Computed values

compound & symmetry & case & functional & remark & result & experiment \\
\hline
niobium monophosphide & I4₁md & - & PBEsol & without LO-TO splitting & highest Γ-point phonon frequency 391 1/cm & highest zone-centre phonon 391 cm⁻¹ (single crystal, Raman at room temperature) \\
Mo₂TaC₃ & P-6m2 & - & SevenNet-l3i5 (machine-learned potential) & - & volume 10.8 Å³/atom & - \\
titanium(III) nitride & - & (001) in-plane biaxial strain of +1.5% & optB86b-vdW & - & D(E) averaged from about 0.2 eV below to about 0.2 eV above EF 0.436 states/eV per atom; Fermi velocity averaged over the Fermi surface 6.843 10⁵ m/s; energy relative to the unstrained structure 8.451 meV per atom; average of the two in-plane principal stresses (tension taken as positive) 9.592 GPa & - \\
cubic Cu₅Lu & - & (001) in-plane biaxial strain of -2% & PET-OMAD-S (machine-learned potential) & - & energy relative to the unstrained structure 6.413 meV per atom; average of the two in-plane principal stresses (tension taken as positive) -3.935 GPa & - \\
NbTaTe₄ & - & freestanding sheet & PW91 & - & D(E) averaged from about 0.2 eV below to about 0.2 eV above EF 0.915 states/eV per atom & - \\
GaInPAs & R3m & (0001) in-plane biaxial strain of -0.5% & PBE & without LO-TO splitting & highest Γ-point phonon frequency 326 1/cm & - \\
orthorhombic tridymite (silicon(IV) oxide) & C222₁ & uniaxial ε_[100] = +1.6%, ε⊥ = 0 & r2SCAN & - & energy relative to the unstrained structure 0.791 meV per atom; applied uniaxial stress (σ > 0 for tension) 1.077 GPa & - \\
ZrTa3Si4C8 & I-4m2 & - & PBEsol & - & mass per unit volume 7.013 g cm⁻³; average nearest-neighbor distance ⟨dNN⟩ 1.965 Å; unit-cell parameter a 6.457 Å; c-axis lattice parameter 9.571 Å; mean Zr-site bond distance (CN = 4) 2.155 Å & - \\
Ti₂MgO₄ & Fd-3m & (001) in-plane biaxial strain of -1% & HSEsol & - & computed bandgap 0.00 eV & - \\
HfSnPb₂S₆ & Amm2 & in the Pb₂SnTiS₆ lattice & PBEsol & - & average nearest-neighbor distance ⟨dNN⟩ 2.463 Å; mean Hf-site bond distance (CN = 4) 2.380 Å & - \\
Mg3ZnO4 & Pmmm & -3% uniaxial strain along [100] & PBEsol & - & energy relative to the unstrained structure 8.256 meV per atom; applied uniaxial stress (σ > 0 for tension) -9.381 GPa & - \\
Zn₃PbSe₂Te₂ & Cm & (010) in-plane biaxial strain of -2.4% & PBEsol & - & energy relative to the unstrained structure 6.608 meV per atom; average of the two in-plane principal stresses (tension taken as positive) -1.483 GPa & - \\
SnNiSc & Pnma & - & PBE & - & heat of formation -0.63 eV/atom & - \\
V₂CaBaO₆ & P4/mmm & FM spin arrangement & PBE & doubtful & magnetic moment per atom 0.05 Bohr magnetons per atom & - \\
NiCo₄Si₁₀ & R-3m & (10-10) in-plane biaxial strain of +2.4% & LDA & - & volume 12.6 Å³/atom & - \\
cubic GeTe & Fm-3m & - & r2SCAN & - & volume 26.6 Å³/atom & volume 27.16 Å³/atom (diffraction) \\